## ordered Ga0.5Al0.5N [P3m1, trigonal], (0001) biaxial strain, ε = +0.5%
SevenNet-l3i5 (machine-learned potential) results
energy relative to the unstrained cell: 0.712 meV/atom
mean in-plane stress, positive in tension: 2.029 GPa

## A15 Mo3Ga
DFT (r2SCAN) results
density of states within about 0.2 eV of the Fermi level: 0.439 states/eV per atom

## YNi4B [P6/mmm, hexagonal], (10-10) biaxial strain, ε = +3.6%
rev-vdW-DF2 results
density of states within about 0.4 eV of the Fermi level: 0.613 states/eV per atom

## W3TiS2Se6 [P3m1, trigonal]
PBE+D3(BJ) results
theoretical band gap: 0.0 eV

## La2AuAgAl6 [P4mm, tetragonal]
PET-OMAD-S (machine-learned potential) results
lowest optical phonon at the zone centre (negative if imaginary): 60.10 cm⁻¹

## ordered Ge0.5Si0.5O2 [Cmmm, orthorhombic]
HSE06@PBE results
theoretical smallest direct gap: 5.373 eV

## MoWS4 [P-6m2], +1% biaxial strain in the (0001) plane
GW (G₀W₀@LDA) results
theoretical band gap: 1.2 eV
experiment: unstrained MoWS4 (alloy, P63/mmc): band gap 1.4 eV (photoluminescence at ambient conditions)

## InSb [Immm, orthorhombic]
DFT (r2SCAN) results
density of states within about 0.4 eV of the Fermi level: 0.370 states/eV per atom
energy relative to the wurtzite structure: 195.9 meV/atom

## SnCSi6 [P-42m, tetragonal]
DFT (PBE) results
theoretical band gap: 0.0 eV

## NiPS3, two-dimensional (2D) nanosheet
DFT (PBE) results
remark: not the ground state
lattice constant a: 5.838 Å
mean distance to the nearest neighbour: 2.141 Å
height between the outermost atoms: 3.054 Å

## MgCdGa4O8 [F-43m, cubic]
SevenNet-l3i5 (machine-learned potential) results
formation energy: -1.9 eV per atom

## TaW2MoS8 [Pmm2, orthorhombic]
GFN1-xTB (tight binding) results
volume: 17 Å³ per atom

## TaMoS2Te2 [P-6m2, hexagonal]
DFT (r2SCAN) results
theoretical band gap: 0.0 eV

## ordered AlAs0.25Sb0.75 [R3m, rhombohedral], (0001) biaxial strain, ε = +1%
DFT (PBEsol) results
hole mass (harmonic mean over directions): 0.178 m_e
energy relative to the unstrained cell: 2.033 meV/atom
mean in-plane stress, positive in tension: 1.169 GPa

## Li3AlGa2S6, two-dimensional (2D) nanosheet
r2SCAN+rVV10 results
electron affinity: 4.1 eV

## TiNiSi4 [F222], at 5 GPa
PET-OMat-S (machine-learned potential) results
volume: 13 Å³ per atom